crystal  symmetry  theory  atomic volume [Å^3/atom]  lab value
C1 Re2  #194  r²SCAN, at 300 K with vibrations  11.6  -
Ba2 Cl2 Cu3 O4  #139  PBE+D3  19.2  volume = 19.10 Å³/atom (diffraction)
K3B6O10Cl  R3m  r2SCAN  13.0  volume = 12.99 Å³/atom (296 K, diffraction)
B2 ScPt  Pm-3m  BLYP  18.8  volume = 17.48 Å³/atom (diffraction)
CoP2 (cobalt diphosphide)  #14  AM05  12.5  -
α-WB  I41/amd  vdW-DF2  11.0  volume = 10.27 Å³/atom (diffraction)
iridarsenite (iridium diarsenide)  -  vdW-DF3-opt2  17.8  volume = 17.34 Å³/atom (diffraction)
α-manganic oxide  #61  r²SCAN+D4  10.3  volume = 10.43 Å³/atom (diffraction)
antiperovskite MgNi3C  -  HSEsol  10.5  -
Rb  Im-3m  AM05  91.4  volume = 88.37 Å³/atom (77 K, diffraction)
tetragonal thallium indium telluride  #140  r²SCAN+D4  33.7  volume = 32.28 Å³/atom (diffraction)
B10 Ba2 O17  #2  r²SCAN+D4  10.6  volume = 10.64 Å³/atom (296 K, diffraction)
Ga1 S9 Sb1 Sm4  #41  rVV10  23.5  volume = 22.52 Å³/atom (293 K, diffraction)
C40 CrSi2  P6222  r²SCAN0  11.2  volume = 12.02 Å³/atom (diffraction)
alpha-potassium acid fluoride  -  r²SCANh  13.2  volume = 13.68 Å³/atom (diffraction)
L12 TaRh3  #221  SCAN  14.2  volume = 14.38 Å³/atom (diffraction)
bowieite (dirhodium trisulfide)  -  BLYP  17.0  volume = 15.54 Å³/atom (diffraction)
A15 triniobium aluminide  #223  r²SCAN+D4  17.3  -
B1 rubidium hydride  -  vdW-DF2  27.5  volume = 27.35 Å³/atom (298 K, diffraction)
CsTmCdTe3  Cmcm  vdW-DF-cx  35.6  volume = 36.54 Å³/atom (293 K, diffraction)
Ag2 K1 S3 Sb1  #2  r²SCAN+rVV10  24.2  volume = 24.70 Å³/atom (293 K, diffraction)
bütschliite K2Ca(CO3)2  -  revPBE  15.4  volume = 13.76 Å³/atom (diffraction)
beta-iron disilicide  -  optB86b-vdW  12.4  volume = 12.54 Å³/atom (diffraction)
Ir1 Mn1 Sn1  #216  vdW-DF3-opt2  18.9  volume = 19.69 Å³/atom (diffraction)